HfTiNiSi2 [I-4m2] was studied in PBEsol, where its a-axis length equals 3.775 angstrom, its cell parameter along the c axis equals 10.52 angstrom, its D_calc equals 7.560 g/cc and its average nearest-neighbor distance equals 2.455 angstrom.
Within r2SCAN, monoclinic NbTa₃ZrHfC₆ [Cm, no. 8] is found to have an a-axis length of 13.94 angstrom, a lattice constant b of 3.208 angstrom, a cell parameter along the c axis of 6.419 angstrom, a D_calc of 11.62 g/cc, an average nearest-neighbor distance of 2.233 angstrom and a ∠(a, c) of the conventional cell of 103.3 deg.
Within r2SCAN, orthorhombic Ta₁₀Ge₃Si₃ [Fmm2, no. 42] is found to have an a-axis length of 9.303 angstrom, a lattice constant b of 11.98 angstrom, a cell parameter along the c axis of 9.301 angstrom, a D_calc of 13.53 g/cc, an average nearest-neighbor distance of 2.597 angstrom and a minimum distance from Ta to its nearest neighbors of 2.552 angstrom.
Within PBE+D3(BJ), monoclinic W₄S₇Se [Pm, no. 6] (-0.5% uniaxial strain along [010]) is found to have an a-axis length of 5.490 angstrom, a lattice constant b of 3.152 angstrom, a cell parameter along the c axis of 12.24 angstrom, a D_calc of 8.146 g/cc, an average nearest-neighbor distance of 2.416 angstrom and a minimum distance from Se to its nearest neighbors of 2.524 angstrom.
cubic MoHgSr₂O₆ [Fm3̄m, no. 225] (at 7.5 GPa) was studied in PBE, where its a-axis length equals 8.258 angstrom, its D_calc equals 6.696 g/cc, its average nearest-neighbor distance equals 2.135 angstrom and its mean Hg-site bond distance (CN = 6) equals 2.234 angstrom.
Within PBEsol, HfTiSi2 [P21/m] (-0.8% biaxial strain in the (001) plane) is found to have an a-axis length of 5.057 angstrom, a lattice constant b of 3.655 angstrom, a cell parameter along the c axis of 6.721 angstrom, a D_calc of 7.553 g/cc, an average nearest-neighbor distance of 2.503 angstrom and a minimum distance from Ti to its nearest neighbors of 2.571 angstrom.
Within PBE+D3(BJ), trigonal Ga₄PbTe₇ [P3̄m1, no. 164] (-1.5% biaxial strain in the (0001) plane) is found to have an a-axis length of 4.068 angstrom, a cell parameter along the c axis of 22.26 angstrom, a D_calc of 7.180 g/cc, an average nearest-neighbor distance of 2.838 angstrom, a minimum distance from Te to its nearest neighbors of 2.752 angstrom and a d_max from Te to its first coordination shell of 3.183 angstrom.
As measured, unstrained SrTiO3 (I4/mcm) has a = 5.507, c = 7.796 Å (50 K). As measured, unstrained SrTiO3 (Pm-3m) has a density of 5.13 g/cm³ (specific gravity). Within PBEsol, tetragonal SrTiO3 [I4/mcm] (-1.5% uniaxial strain along [001]) is found to have an a-axis length of 5.520 angstrom, a cell parameter along the c axis of 7.699 angstrom, a D_calc of 5.196 g/cc, an average nearest-neighbor distance of 2.081 angstrom, a minimum distance from O to its nearest neighbors of 1.925 angstrom and a d_max from O to its first coordination shell of 1.956 angstrom.
Measurements on NiGe (Pnma) find a = 5.381, b = 3.428, c = 5.811 Å (on the paper's own axes). Within PBEsol, orthorhombic NiGe (+0.8% uniaxial strain along [100]) is found to have an a-axis length of 5.363 angstrom, a lattice constant b of 3.423 angstrom, a cell parameter along the c axis of 5.729 angstrom, a D_calc of 8.293 g/cc, an average nearest-neighbor distance of 2.327 angstrom and a minimum distance from Ge to its nearest neighbors of 2.327 angstrom.
Within PBEsol, monoclinic FeOsSb₃As [Pm, no. 6] (+1.5% uniaxial strain along [010]) is found to have an a-axis length of 5.713 angstrom, a lattice constant b of 3.166 angstrom, a cell parameter along the c axis of 6.426 angstrom, a D_calc of 9.806 g/cc, an average nearest-neighbor distance of 2.477 angstrom and a minimum distance from As to its nearest neighbors of 2.377 angstrom.
As measured, GeO2 (P42/mnm) at ambient pressure has a = 4.395, c = 2.86 Å (X-ray diffraction). As measured, GeO2 (tetragonal, P42/mnm) at ambient pressure has a density of 6.239 g/cm³ (298 K). rutile GeO₂ (at 3 GPa) was studied in PBEsol, where its a-axis length equals 4.402 angstrom, its cell parameter along the c axis equals 2.881 angstrom, its D_calc equals 6.224 g/cc, its average nearest-neighbor distance equals 1.881 angstrom, its minimum distance from Ge to its nearest neighbors equals 1.881 angstrom and its d_max from Ge to its first coordination shell equals 1.904 angstrom.
rhombohedral SnSi₆C₇ [R3m, no. 160] (at 2 GPa) was studied in PBE, where its a-axis length equals 3.155 angstrom, its cell parameter along the c axis equals 54.44 angstrom, its D_calc equals 3.942 g/cc, its average nearest-neighbor distance equals 1.900 angstrom, its minimum distance from Sn to its nearest neighbors equals 2.051 angstrom and its d_max from Sn to its first coordination shell equals 2.203 angstrom.
Within PBEsol, rhombohedral Ga₇N₄P₃ [R3m, no. 160] (+2% uniaxial strain along [0001]) is found to have an a-axis length of 3.442 angstrom, a cell parameter along the c axis of 61.27 angstrom, a D_calc of 5.047 g/cc, an average nearest-neighbor distance of 2.071 angstrom, a minimum distance from P to its nearest neighbors of 2.244 angstrom and a d_max from P to its first coordination shell of 2.394 angstrom.
Within PBE, tetragonal NbAlPb₂O₆ [P4/mmm, no. 123] (+3% uniaxial strain along [110]) is found to have an a-axis length of 4.035 angstrom, a cell parameter along the c axis of 7.822 angstrom, a D_calc of 8.223 g/cc, an average nearest-neighbor distance of 2.112 angstrom, a minimum distance from Al to its nearest neighbors of 1.928 angstrom and a d_max from Al to its first coordination shell of 2.018 angstrom.
hexagonal AlNb₃C₂ [P6₃/mmc, no. 194] (-2% biaxial strain in the (0001) plane) was studied in r2SCAN, where its a-axis length equals 3.053 angstrom, its cell parameter along the c axis equals 19.48 angstrom, its D_calc equals 6.963 g/cc, its average nearest-neighbor distance equals 2.295 angstrom, its minimum distance from C to its nearest neighbors equals 2.173 angstrom and its d_max from C to its first coordination shell equals 2.211 angstrom.
rhombohedral InSc₃Y₃N₇ [R3m, no. 160] (+1.5% uniaxial strain along [0001]) was studied in PBE, where its a-axis length equals 3.338 angstrom, its cell parameter along the c axis equals 57.58 angstrom, its D_calc equals 5.510 g/cc, its average nearest-neighbor distance equals 2.349 angstrom, its minimum distance from In to its nearest neighbors equals 2.372 angstrom and its d_max from In to its first coordination shell equals 2.372 angstrom.
orthorhombic NiMnSSe [Pmc2₁, no. 26] (-0.5% uniaxial strain along [100]) was studied in PBEsol, where its a-axis length equals 3.706 angstrom, its lattice constant b equals 5.611 angstrom, its cell parameter along the c axis equals 6.533 angstrom, its D_calc equals 5.493 g/cc, its average nearest-neighbor distance equals 2.208 angstrom and its minimum distance from Se to its nearest neighbors equals 2.348 angstrom.
orthorhombic Ti₃HfSi₄ [Pmmn, no. 59] was studied in PBEsol, where its a-axis length equals 3.632 angstrom, its lattice constant b equals 7.485 angstrom, its cell parameter along the c axis equals 8.868 angstrom, its D_calc equals 5.986 g/cc and its average nearest-neighbor distance equals 2.602 angstrom.
monoclinic ZnMg₂O₃ [C2/m, no. 12] (-1% biaxial strain in the (010) plane) was studied in PBE, where its a-axis length equals 5.192 angstrom, its lattice constant b equals 9.131 angstrom, its cell parameter along the c axis equals 5.183 angstrom, its D_calc equals 4.647 g/cc, its average nearest-neighbor distance equals 2.107 angstrom and its minimum distance from Zn to its nearest neighbors equals 2.148 angstrom.
Experiment gives CoRhAs (Pnma) a = 5.918, b = 3.746, c = 7.029 Å (diffraction, on the paper's own axes). orthorhombic CoRhAs [Pnma, no. 62] was studied in PBE, where its a-axis length equals 5.952 angstrom, its lattice constant b equals 3.787 angstrom, its cell parameter along the c axis equals 7.009 angstrom, its D_calc equals 9.954 g/cc, its average nearest-neighbor distance equals 2.360 angstrom and its minimum distance from As to its nearest neighbors equals 2.303 angstrom.
Within r2SCAN, monoclinic Cd₂TeSe [Cm, no. 8] (+1.5% uniaxial strain along [010]) is found to have an a-axis length of 16.52 angstrom, a lattice constant b of 4.568 angstrom, a cell parameter along the c axis of 7.691 angstrom, a D_calc of 5.574 g/cc, an average nearest-neighbor distance of 2.714 angstrom and a minimum distance from Cd to its nearest neighbors of 2.661 angstrom.
Within PBEsol, ZnLi [Pm-3m] is found to have an a-axis length of 3.031 angstrom, a D_calc of 4.314 g/cc and an average nearest-neighbor distance of 2.625 angstrom.
monoclinic MoW₂Nb₂ [Cm, no. 8] (+3% biaxial strain in the (001) plane) was studied in r2SCAN, where its a-axis length equals 13.59 angstrom, its lattice constant b equals 4.691 angstrom, its cell parameter along the c axis equals 2.710 angstrom, its D_calc equals 12.61 g/cc, its average nearest-neighbor distance equals 2.710 angstrom and its minimum distance from W to its nearest neighbors equals 2.710 angstrom.
rhombohedral ZnHg₇Se₃Te₅ [R3m, no. 160] was studied in PBEsol, where its a-axis length equals 4.473 angstrom, its cell parameter along the c axis equals 87.64 angstrom, its D_calc equals 7.691 g/cc, its average nearest-neighbor distance equals 2.703 angstrom, its minimum distance from Zn to its nearest neighbors equals 2.635 angstrom and its d_max from Zn to its first coordination shell equals 2.692 angstrom.